Computed values

Na2ZnS2 [P-4m2]; HSE06; calculated VBM–CBM gap: 2.92 eV
pyrargyrite Ag3SbS3; HSE06; calculated VBM–CBM gap: 1.31 eV [expt.: band gap = 1.84 eV (pyrargyrite, powder, diffuse reflectance spectroscopy)]
NaMnWBr6 [P312]; r2SCAN+U; calculated VBM–CBM gap: 3.68 eV
KB2PO6 [Cc]; r²SCAN; calculated VBM–CBM gap: 6.58 eV